At the rVV10 level, C6H12Cl2HgN4Te3 (P-1) shows a formation energy of -0.10 eV/atom. According to PET-OMat-S (machine-learned potential), TiWNi2Si2 (P21/m) has a formation energy of -0.61 eV/atom. At the MS-B86bl level, ordered NaSbSe0.5S1.5 (C2/m, no. 12) (remark: doubtful: it includes the strain energy of another functional's geometry) shows a formation energy of -0.59 eV/atom. At the LDA level, Ta5Au3 (P4/mmm) shows a formation energy of -0.11 eV/atom. At the OFR2 level, niobium tungsten chromium nitride (NbW2CrN2) (P4mm, no. 99) shows a formation energy of -0.57 eV/atom. According to HSE06+D3(BJ), C10H8N2O2S (P-1, no. 2) has a formation energy of -0.07 eV/atom. According to MACE-MPA-0 (machine-learned potential), Ti5W intermetallic (P6/mmm, no. 191) has a formation energy of 0.09 eV/atom. At the PET-OMat-S (machine-learned potential) level, RuPd3Ir2Si3 (Amm2) shows a formation energy of -0.52 eV/atom. At the r²SCAN level, In6N2O3 (C2/m, no. 12) shows a formation energy of -0.49 eV/atom. At the r²SCAN level, cobalt nickel sulfide (Co3NiS6) (R-3, no. 148) shows a formation energy of -0.46 eV/atom. According to GGA-PBEsol, ordered Lu4FeIn0.5Ga2.5 (I4/mmm, no. 139) has a formation energy of -0.42 eV/atom. At the LDA level, Cu4AgSn intermetallic (C2, no. 5) (remark: doubtful: it includes the strain energy of another functional's geometry) shows a formation energy of 0.06 eV/atom. According to r²SCAN, titanium scandium oxide (TiScO3) (Pm-3m, no. 221) has a formation energy of -2.99 eV/atom. At the SevenNet-0 (machine-learned potential) level, ordered Na0.25Li0.75NbO3 (Im-3m, no. 229) shows a formation energy of -2.36 eV/atom. According to rev-vdW-DF2, SbSe2 (C2/m, no. 12) has a formation energy of -0.22 eV/atom. According to GGA-PBEsol, IrCo2 (Fd-3m) has a formation energy of 0.13 eV/atom. According to r²SCAN, Ta2Mo5Co (Pmmm) has a formation energy of -0.07 eV/atom. According to rSCAN, VAg8 (I4/mmm) (remark: doubtful: it includes the strain energy of another functional's geometry) has a formation energy of 0.12 eV/atom. According to HSE06, LaZn3Al intermetallic (I4mm, no. 107) (remark: doubtful: it includes the strain energy of another functional's geometry) has a formation energy of -0.42 eV/atom. According to PET-OMAD-S+D3(BJ) (machine-learned potential), AgAuCaGeS4 (C2, no. 5) has a formation energy of -0.75 eV/atom. At the r²SCAN level, AlCu6 intermetallic (C2/m, no. 12) (remark: doubtful: it includes the strain energy of another functional's geometry) shows a formation energy of -0.08 eV/atom. At the MACE-MPA-0 (machine-learned potential) level, ordered FeNi2In0.75Ga0.25 (Pm-3m, no. 221) shows a formation energy of -0.04 eV/atom. At the GGA-PBEsol level, titanium phosphide (Ti3P) (I-4, no. 82) shows a formation energy of -0.92 eV/atom. According to SevenNet-0 (machine-learned potential), RbScTe2 (P63/mmc) has a formation energy of -1.29 eV/atom. At the PET-OMat-S (machine-learned potential) level, TiRhAgAl intermetallic (I-4m2, no. 119) shows a formation energy of -0.36 eV/atom. According to MS0, titanium silicide (TiSi2) (P6_422, no. 181) has a formation energy of -0.35 eV/atom. Experimentally, TiSi2 (Fddd) has a formation enthalpy of -160 kJ/mol (mass spectrometry). At the OFR2 level, beryllium mercury zinc sulfide (Be3HgZn3S7) (R3m, no. 160) (remark: doubtful: it includes the strain energy of another functional's geometry) shows a formation energy of -0.84 eV/atom. At the r²SCAN level, Zr5NbC5 (C2/m) shows a formation energy of -0.93 eV/atom. At the r²SCAN level, FePt3Ni4 intermetallic (Immm, no. 71) shows a formation energy of -0.18 eV/atom. According to r²SCAN, ordered Ba0.5Sr0.5Pb2 (P2/m, no. 10) has a formation energy of -0.59 eV/atom. At the GGA-PBEsol level, lead tin zirconium oxide (Pb2SnZr3O9) (P4/mmm, no. 123) shows a formation energy of -2.49 eV/atom. At the GGA-PBEsol level, Ir3AgCu2Al2 intermetallic (Pmmm, no. 47) shows a formation energy of -0.29 eV/atom.